DFT results

vdW-DF-cx predicts that orthorhombic ZrPb2GeO6 (Amm2) (Amm2 configuration, 50% heteroatomic pairs) (remark: doubtful: it includes the strain energy of another functional's geometry) has an energy relative to the Pmm2 order of 12.47 meV/atom. DFT-r2SCAN predicts that Sr2RuSnO6 (I4/m) (remark: not the ground state) has a volume of 12.8 Å³/atom. AM05 predicts that orthorhombic SnTiS4 (Imma) (sheared by +5.4% between the [010] and [001] axes) has an energy relative to the unstrained cell of 6.172 meV/atom and a shear stress of 1.682 GPa. PBE+D3 gives trigonal Al2AsP (P3m1) (-1.5% equibiaxial strain in (10-10)) (remark: without LO-TO splitting) a highest zone-center phonon of 430 cm-1. DFT-PBE gives brunogeierite (GeFe2O4) (uniaxial strain ε = -0.8% along [111]) a density of states within about 0.4 eV of the Fermi level of 0.486 states/eV per atom, a spin polarisation near the Fermi level of -98.95 %, a largest spin moment on one atom of 3.583 μB, an energy relative to the unstrained cell of 0.257 meV/atom and a uniaxial stress, positive in tension of -0.885 GPa. Measurements on GeFe2O4 (Fd-3m) find an ordered moment of 3 μB (for Fe, give or take 0.1, in a non-coplanar order with six propagation vectors, by neutron diffraction, on a single crystal). DFT-PBEsol gives tetragonal Ti3NiLa2O10 (I-4m2) (+1.5% equibiaxial strain in (110)) a density of states within about 0.4 eV of the Fermi level of 0.176 states/eV per atom, an energy relative to the unstrained cell of 4.020 meV/atom and a mean in-plane stress, positive in tension of 3.954 GPa. PBE+U predicts that monoclinic Mn3SrO6 (C2/m) has a formation energy of -2.21 eV/atom. SevenNet-0 (machine-learned potential) gives trigonal Fe8TaW3 (P3m1) a volume of 12.4 Å³/atom.